Crystal; Space group; measured; Method; Remark; ΔEf [eV atom⁻¹]
IrGa; Pnma; IrGa (Pm-3m): formation enthalpy -86.6 kJ/mol (298 K, direct synthesis calorimetry); DFT-PBEsol; -; -0.29
MgCd₄Se₅; R3m, #160; -; SCAN+rVV10; doubtful: it includes the strain energy of another functional's geometry; -0.82
Ge₃Se₄O₂; P1, #1; -; SevenNet-0 (machine-learned potential); -; -0.61
BaPdO₃; P6₃22, #182; -; SCAN+rVV10; -; -1.74